{"compound": "V6RhPd", "space_group": "Pm-3", "method": "optB88-vdW", "calculated Eg [eV]": 0.00}
{"compound": "CuS₂C₂O₆H₆", "space_group": "#2", "method": "HSE06+D3(BJ)", "calculated Eg [eV]": 4.13}
{"compound": "tetradymite-type Bi₂Te₂Se", "system": "under uniaxial strain of +3% in the [112̄0] direction", "method": "TM", "calculated Eg [eV]": 0.21, "measured": "unstrained Bi2Te2Se (R-3m): band gap 0.3 eV"}
{"compound": "intermetallic CaPt₂ZnGa", "space_group": "#129", "method": "HSE06 hybrid DFT", "calculated Eg [eV]": 0.00}
{"compound": "intermetallic AuNiSn₄", "space_group": "#119", "method": "PBEsol+DMFT", "calculated Eg [eV]": 0.00}
{"compound": "Sc₃IrO₆ (scandium iridium oxide)", "space_group": "#148", "system": "+0.5% (0001) biaxial strain", "method": "HSE06 hybrid DFT", "calculated Eg [eV]": 3.86}
{"compound": "ordered Hf₀.₅Zr₀.₂₅Ti₀.₂₅O₂", "space_group": "#12", "system": "+1% (001) biaxial strain", "method": "HSE06 hybrid DFT", "calculated Eg [eV]": 4.12}
{"compound": "intermetallic Sc₂CrCo₃", "space_group": "#166", "method": "DFT (PBEsol)", "calculated Eg [eV]": 0.00}
{"compound": "Ta₂Sn₃Se₁₀ (tantalum tin selenide)", "space_group": "#164", "method": "r2SCAN+D3(BJ)", "calculated Eg [eV]": 0.00}
{"compound": "C₂H₄Sb₄", "space_group": "#14", "system": "+2% (010) biaxial strain", "method": "HSE06+D3(BJ)", "calculated Eg [eV]": 0.00}
{"compound": "intermetallic Fe₇Ga", "space_group": "#139", "system": "at the lattice parameters of Fe₇Sn", "method": "r2SCAN meta-GGA", "calculated Eg [eV]": 0.00}
{"compound": "BaSbTe₂F", "space_group": "#14", "method": "GW (G0W0@r2SCAN)", "calculated Eg [eV]": 1.09}
{"compound": "intermetallic CrCo₄Ga₃", "space_group": "#123", "method": "DFT-LDA", "calculated Eg [eV]": 0.00}
{"compound": "intermetallic Nb₄Ag", "space_group": "#87", "method": "PBEsol+DMFT", "calculated Eg [eV]": 0.00}
{"compound": "InBiV2O8", "space_group": "I-4", "method": "WC", "calculated Eg [eV]": 1.58}
{"compound": "Nb5B6", "space_group": "Cmmm", "system": "+1.5% uniaxial strain along [010]", "method": "r2SCAN meta-GGA", "calculated Eg [eV]": 0.00}
{"compound": "UGe₂ (uranium digermanide)", "space_group": "#65", "system": "+1.5% (100) biaxial strain", "method": "HSE06 hybrid DFT", "calculated Eg [eV]": 0.00, "measured": "unstrained UGe2 (orthorhombic, Cmmm): band gap 0 eV (a metal, no gap)"}
{"compound": "ordered YAuSi₀.₂₅Ge₀.₇₅", "space_group": "#8", "system": "-2.4% (010) biaxial strain", "method": "DFT (PBEsol)", "calculated Eg [eV]": 0.00}
{"compound": "NbMoSi₂C₄", "space_group": "#156", "method": "HSE06 hybrid DFT", "calculated Eg [eV]": 0.00}
{"compound": "cubic perovskite cesium calcium hydride", "method": "DFT (PBEsol)", "calculated Eg [eV]": 2.88}
{"compound": "Ca3Sc3Sn2TaO14", "space_group": "P321", "system": "at 3 GPa", "method": "HSE06 hybrid DFT", "calculated Eg [eV]": 4.76}
{"compound": "intermetallic ScNbZn₄", "space_group": "#216", "method": "DFT (PBEsol)", "calculated Eg [eV]": 0.00}
{"compound": "Au₂CdSiTe₄", "space_group": "#121", "method": "WC", "calculated Eg [eV]": 0.00}
{"compound": "CaMnO3", "space_group": "Pm-3m", "method": "HSE06 hybrid DFT", "remark": "not the ground state", "calculated Eg [eV]": 0.81, "measured": "CaMnO3 (Pnma): band gap 1.55 eV (onset of optical conductivity)"}
{"compound": "CdGaPSe", "space_group": "#160", "method": "HSE06 hybrid DFT", "calculated Eg [eV]": 1.53}
{"compound": "intermetallic Ca₂Pd₆Ga", "space_group": "#12", "system": "+2% uniaxial deformation along [100], cell otherwise fixed", "method": "DFT (PBEsol)", "calculated Eg [eV]": 0.00}
{"compound": "intermetallic Li₂LaRh", "space_group": "#63", "method": "DFT (PBEsol)", "calculated Eg [eV]": 0.00}
{"compound": "ordered Cd₀.₂₅Hg₀.₇₅Se₀.₅Te₀.₅", "space_group": "#35", "method": "BEEF-vdW", "calculated Eg [eV]": 0.00}
{"compound": "hcp cobalt", "system": "-2.4% uniaxial deformation along [11̄00], cell otherwise fixed", "method": "HSE06 hybrid DFT", "calculated Eg [eV]": 0.00, "measured": "unstrained Co (P63/mmc): band gap 0 eV (a metal, no gap)"}
{"compound": "Cu₂HgSiSeS₂Te", "space_group": "#8", "method": "DFT (PBEsol)", "calculated Eg [eV]": 0.30}
{"compound": "La₂S₂Se", "space_group": "#166", "method": "optB88-vdW", "calculated Eg [eV]": 2.36}
{"compound": "BaSb (barium antimonide)", "space_group": "#12", "method": "PBEsol+D3(BJ)", "calculated Eg [eV]": 0.00}